1. iseite (Mn2Mo3O8): optB86b-vdW local spin moment on Mn 3.88 μB, local spin moment on Mo 0.01 μB [experiment: ordered moment 4.3 μB (for Mn, 4.2 K, neutron powder diffraction)]
2. tetragonal Eu1 Se2 (I4/mcm, tetragonal): rev-vdW-DF2 cell volume per atom 25 Å^3/atom
3. Heusler Ni2MnSn (Fm-3m): r2SCAN+D3 lattice parameter a 5.990 Å [experiment: a = 6.053 Å (L21, 298 K)]
4. YAG (Y3Al5O12) (Ia-3d): PBE+D3 longitudinal velocity of sound 8.37 km s⁻¹, transverse sound velocity vt 4.83 km s⁻¹, ΘD 721 K [experiment: longitudinal speed of sound 8.56 km/s (garnet), transverse speed of sound 4.95 km/s, Debye temperature 741 K (garnet, single crystal, from elastic constants, from measured elastic constants, Brillouin scattering)]
5. orthorhombic Fe1 Na1 O2 (Pna21, orthorhombic): PBE (remark: in its own antiferromagnetic order) net magnetization 0.0 Bohr magnetons per atom [experiment: Fe1 Na1 O2 (R-3m): saturation moment per atom 1.25 μB (in a saturating field, pulsed-field magnetization to 25 T)]
6. monoclinic Cu2 O5 S1 (C2/m, monoclinic): LDA local spin moment on Cu 0.40 μB [experiment: ordered moment 0.86 μB (monoclinic dolerophanite, for Cu, 1.5 K, neutron powder diffraction)]
7. hexagonal Co3 Nb1 (P63mc, hexagonal): BLYP cell volume per atom 13 Å^3/atom
8. pseudobrookite MgTi2O5, using the r²SCAN-relaxed structure: DD-r2SCANH computed minimum vertical gap between the valence and conduction bands 5.26 eV [experiment: band gap 3.4 eV (pseudobrookite)]
9. perovskite NaMnF3: rev-vdW-DF2 cell volume per atom 13 Å^3/atom [experiment: volume 12.76 Å³/atom (diffraction)]
10. wurtzite InN: PET-OMAD, Reuss's bound at 300 K, on a structure that the potential relaxed and DFT didn't bulk modulus K 129 GPa [experiment: bulk modulus 144 GPa (wurtzite, X-ray diffraction)]
11. cubic La2 O7 Zr2 (Fd-3m, cubic): PBE0 computed electronic band gap 6.4 eV
12. tetragonal LaOCl: PBE lattice parameter a 4.133 Å, unit-cell edge length c 6.993 Å [experiment: a = 4.11, c = 6.86 Å (PbFCl type)]
13. barringerite (Fe2P): MS2 cell volume per atom 11 Å^3/atom [experiment: volume 11.46 Å³/atom (diffraction)]
14. CeRu2Si2 (I4/mmm): rVV10 C33 212 GPa, C44 70.8 GPa, C66 110 GPa [experiment: C33 121.5 GPa (tetragonal ThCr2Si2-type, 300 K, elastic constants reported in earlier work)]
15. Cd2SnO4 (Pbam), on the r2SCAN structure: PBE0 computed minimum vertical gap between the valence and conduction bands 2.78 eV
16. zircon-type YVO4: HSE06 (remark: of the electrons alone, at long wavelengths) refractive index n 1.93, Δn 0.177 [experiment: refractive index 2.1 (tetragonal, single crystal, average index), size of the birefringence 0.2268 (single crystal, at 589 nm, positive uniaxial)]
17. cubic Co3O4: r2SCAN orientation-averaged Young's modulus 237 GPa, ν_iso 0.326, C11 314 GPa, C12 185 GPa, C13 185 GPa, C33 314 GPa [experiment: Young's modulus 219 GPa (polycrystal, 295 K, resonant ultrasound spectroscopy), Poisson's ratio 0.308 (polycrystal, 295 K, resonant ultrasound spectroscopy)]
18. AlB2-type VB2: r2SCAN ΔHf -0.8 eV atom⁻¹ [experiment: formation enthalpy -203.8 kJ/mol (hexagonal, 298 K)]
19. monoclinic Mn1 P1 S3 (C2/m, monoclinic): HSEsol lattice parameter a 6.015 Å, cell length b 10.421 Å, unit-cell edge length c 6.998 Å, crystallographic angle β 106.37 ° [experiment: a = 6.077, b = 10.55, c = 6.805 Å (monoclinic layered, powder XRD, on the paper's own axes)]
20. orthorhombic B3 Cs1 Ge1 O7 (Pna21, orthorhombic): BEEF-vdW cell volume per atom 15 Å^3/atom [experiment: volume 13.69 Å³/atom (293 K, diffraction)]
21. tetragonal O4 Pb3 (P42/mbc, tetragonal), using the r²SCAN-relaxed structure: r2SCAN with spin-orbit coupling computed electronic band gap 1.5 eV [experiment: band gap 2.14 eV (red lead)]
22. orthorhombic Lu1 Ni1 (Pnma, orthorhombic): r2SCAN0 cell volume per atom 19 Å^3/atom
23. cubic Bi1 Cl6 Cs2 Na1 (Fm-3m, cubic): PBE0 computed electronic band gap 5.4 eV [experiment: optical gap 3.1 eV (powder, diffuse reflectance)]
24. monoclinic Li2ZrO3 (C2/c, monoclinic): LDA ΔHf -3.0 eV atom⁻¹ [experiment: formation enthalpy -1762.3 kJ/mol (298 K)]